Simulation summary

We ran r²SCAN on monoclinic Li2N9Sc3Zr5 [#10] and found that its shear modulus is 157 GPa and its Young's modulus is 375 GPa.

When cubic CaLi2Ni3O8 [#212] is calculated with r²SCAN, the shear modulus is 60 GPa and the Young's modulus is 153 GPa.

We ran r²SCAN on BaIr4Bi12 [Im-3] and found that its shear modulus is 39 GPa and its Young's modulus is 102 GPa.

We ran r2SCAN+rVV10 on Sn2AsTe [R-3m] and found that its shear modulus is 16 GPa and its Young's modulus is 43 GPa.

When tetragonal Al4CuGe2Na2Pt [#139] is calculated with r²SCAN, the shear modulus is 38 GPa and the Young's modulus is 95 GPa.

When tetragonal AgAlCdMgS4 [#82] is calculated with r2SCAN+rVV10, the shear modulus is 19 GPa and the Young's modulus is 53 GPa.

We ran r2SCAN+rVV10 on rhombohedral Bi6CdPb2Te24Y7 [#160] and found that its shear modulus is 10 GPa and its Young's modulus is 27 GPa.

When triclinic Al5CuGa4N32V8Zn14 [#1] is calculated with r²SCAN, the shear modulus is 80 GPa and the Young's modulus is 208 GPa.

Measurements on O2Si (P3121) find a shear modulus of 44.1 GPa (single crystal, Hill average of measured single-crystal constants) and a Young's modulus of 76 GPa (quartz, single crystal, whisker, along whisker axis). When quartz (O2Si) [#152] is calculated with r²SCAN, the shear modulus is 44 GPa and the Young's modulus is 96 GPa.

When triclinic Co5O10Tl2 [#2] is calculated with r²SCAN, the shear modulus is 31 GPa and the Young's modulus is 81 GPa.

We ran r2SCAN+rVV10 on rhombohedral AsBO3 [#146] and found that its shear modulus is 20 GPa and its Young's modulus is 51 GPa.

We ran r²SCAN on rhombohedral Ir8O [#166] and found that its shear modulus is 144 GPa and its Young's modulus is 370 GPa.

When hexagonal Ba2Si3Zn [#191] is calculated with r2SCAN+rVV10, the shear modulus is 46 GPa and the Young's modulus is 109 GPa.

When PdHf4As2Te4 [P2/m] is calculated with r²SCAN, the shear modulus is 34 GPa and the Young's modulus is 90 GPa.

When Fe3Al2O2N [P-3m1] is calculated with r²SCAN, the shear modulus is 91 GPa and the Young's modulus is 234 GPa.

When tetragonal Au5Bi2Cu17 [#139] is calculated with r²SCAN, the shear modulus is 32 GPa and the Young's modulus is 86 GPa.

We ran r²SCAN on tetragonal IrMoPt2 [#139] and found that its shear modulus is 134 GPa and its Young's modulus is 350 GPa.

We ran r²SCAN on orthorhombic Bi3Ca2F20K3Sr2 [#65] and found that its shear modulus is 31 GPa and its Young's modulus is 81 GPa.

When monoclinic Fe10O11 [#5] is calculated with r2SCAN+U+rVV10, the shear modulus is 53 GPa and the Young's modulus is 141 GPa.

When triclinic AsKReTe7W5 [#1] is calculated with r²SCAN, the shear modulus is 21 GPa and the Young's modulus is 55 GPa.

We ran r2SCAN+rVV10 on Hf5Pt2Cu3In3Sn2 [P63mc] and found that its shear modulus is 66 GPa and its Young's modulus is 168 GPa.

We ran r²SCAN on triclinic Ca7GeMn8Nb8O48Y8 [#1] and found that its shear modulus is 64 GPa and its Young's modulus is 169 GPa.

When monoclinic CdHgInO14Ta3Tl2 [#15] is calculated with GGA-PBEsol, the shear modulus is 62 GPa and the Young's modulus is 163 GPa.

When monoclinic CrGd2O6 [#15] is calculated with r²SCAN, the shear modulus is 41 GPa and the Young's modulus is 107 GPa.